DFT results

r2SCAN meta-GGA run on Hf4RhZn intermetallic (space group No. 123), +2% (001) biaxial strain (remark: without LO-TO splitting) finished: highest zone-center phonon frequency = 175 cm-1
MS1 run on CuZnHgBSe4 (space group No. 82), in the CuZnHgBS4 lattice finished: calculated smallest direct gap = 0.922 eV
MACE-MPA-0 (machine-learned potential) run on CuCNSe (space group P63mc) finished: volume = 19.8 Å³/atom
HLE16 run on YTlSe3 (space group R3m) finished: hole mass (harmonic mean over directions) = 0.640 m_e
DFT-LDA run on CuAl5 intermetallic (space group No. 12) finished: density of states within about 0.2 eV of the Fermi level = 0.369 states/eV per atom
r²SCAN+D3(BJ) run on carbon dioxide (CO2) (space group No. 167), at 2 GPa finished: volume = 12.2 Å³/atom; vs measured: CO2 (Pa-3) at ambient pressure: volume = 14.82 Å³/atom (150 K, diffraction)
PET-MAD-S 1.6 (machine-learned potential) run on LaGeAl3 (space group No. 107) finished: lowest optical phonon at the zone centre (negative if imaginary) = 80.80 cm⁻¹
MACE-MPA-0 (machine-learned potential) run on potassium gold copper telluride (K2AuCuTe2) (space group No. 187) finished: elastic constant C44 = 7.78 GPa, Poisson's ratio (Hill average) = 0.262, longitudinal speed of sound in a polycrystal = 2.906 km/s, transverse speed of sound in a polycrystal = 1.651 km/s, elastic Debye temperature = 172.9 K
r2SCAN meta-GGA run on ScCu4Zn intermetallic (space group No. 216) finished: volume = 13.6 Å³/atom
HSE12s run on ZrIr2Zn intermetallic (space group No. 123), under biaxial strain of +1.5% in the (110) plane, other dimensions fixed (remark: without LO-TO splitting) finished: highest zone-center phonon frequency = 212 cm-1
PET-OMAD-S+D3(BJ) (machine-learned potential) run on barium strontium calcium telluride (BaSr2CaTe4) (space group No. 10), +1% (100) biaxial strain finished: volume = 35.0 Å³/atom
PET-OMat-S (machine-learned potential) run on hafnium niobium molybdenum nitride (HfNbMoN3) (space group No. 149) finished: shear modulus (Hill average) = 154.1 GPa, Young's modulus (Hill average) = 391.5 GPa, elastic constant C11 = 414.5 GPa, elastic constant C12 = 173.1 GPa, elastic constant C13 = 202.2 GPa, elastic constant C33 = 625.3 GPa
TASK run on In4AlP4As (space group No. 44), -1.5% (010) biaxial strain finished: calculated smallest direct gap = 1.934 eV
r2SCAN meta-GGA run on Mg4Ga2AsPN8 (space group No. 6) finished: static dielectric constant = 8.8
MS2 run on InBN2 (space group No. 115), ε_[001] = +3%, uniaxial finished: energy relative to the unstrained cell = 9.655 meV/atom, uniaxial stress, positive in tension = 10.75 GPa
PET-MAD-S 1.6 (machine-learned potential) run on Ga3AlN3Sb (space group Cm), on the lattice of In3AlN3Sb (remark: without LO-TO splitting) finished: highest zone-center phonon frequency = 595 cm-1